Formula; Space group; Method; Cell volume per atom [Å3/atom]; measured
K₃Np₂TiS₆; C2/m; DFT (r2SCAN); 26; -
MoBr₃; P6₃/mcm; r2SCAN+U+rVV10; 30; MoBr3 (Pmmn): volume 28.53 Å³/atom (diffraction)
Ca₂In; Pnma; DFT (r2SCAN); 32; volume 32.53 Å³/atom (diffraction)
AgTaP₂O₆(P₂O₇); P2₁2₁2₁; DFT (r2SCAN); 14; volume 13.36 Å³/atom (diffraction)
V₂PdPt₃; Cmmm; DFT (r2SCAN); 15; -
Cs₂NaC₆N₉; P6₃/m; DFT (r2SCAN); 17; -
Hf₂NbGa₂; P4/mbm; DFT (r2SCAN); 18; -
EuY2Si3O10; P-1; DFT (r2SCAN); 13; -
C14H10F6N2; P-1; r2SCAN+rVV10; 10; -
Mg₂CuAl₃; P6₃/mmc; DFT (r2SCAN); 17; -
Tl₃YAc₂Se₆; C2/m; r2SCAN+rVV10; 32; -
Na₃Tm₃TeSe₈; R3̄m; r2SCAN+rVV10; 26; -